According to DFT-PBE, C3Dy2Fe17 in R-3m has an average volume per atom of 12.1 Å3/atom.

At the PET-MAD-S 1.6 (machine-learned potential) level, C54 Si2Ti in Fddd (at 3 GPa) (remark: without LO-TO splitting) shows a highest phonon wavenumber at q = 0 (without LO–TO splitting) of 441 cm⁻¹.

According to DFT-PBEsol, Al10TaTi in P312 has a crystal density of 4.307 g/cm3, a nearest-neighbor distance averaged over all atoms of 2.785 Å, an a of 4.974 Å, a lattice constant c of 8.973 Å and an avg. NN distance at the Ta site (12 neighbors) of 2.828 Å.

According to DFT-r2SCAN, CN2Ti3 in C2/m (C2/m order) has a density of states within about 0.4 eV of the Fermi energy of 0.335 states/eV per atom and a ΔE vs. C2/c order of 1.293 meV/atom.

According to DFT-PBE, CdSe6SnW6 in P-6 has a density of states within about 0.4 eV of the Fermi energy of 0.324 states/eV per atom.

According to LAK, Al5CoCu in Cm has a density of states within about 0.2 eV of the Fermi energy of 0.308 states/eV per atom.

At the DFT-r2SCAN level, MgTe in Fm-3m shows an average volume per atom of 26.3 Å3/atom. Measurements on MgTe (P63mc) find a volume of 33.00 Å³/atom (diffraction).

According to DFT-PBEsol, BBe2F2KO3 in R32 has a lowest Γ-point phonon frequency excluding acoustic modes (imaginary reported as negative) of 77.45 cm⁻¹, an average high-frequency dielectric constant of 2.221, a long-wavelength index of refraction (isotropic average) of 1.490 and a double refraction (ne − no) of -0.092. Experiment gives BBe2F2KO3 (R32) a refractive index of 1.487 (at 400 nm, in the basal plane) and a size of the birefringence of 0.0848 (single crystal, at 546 nm).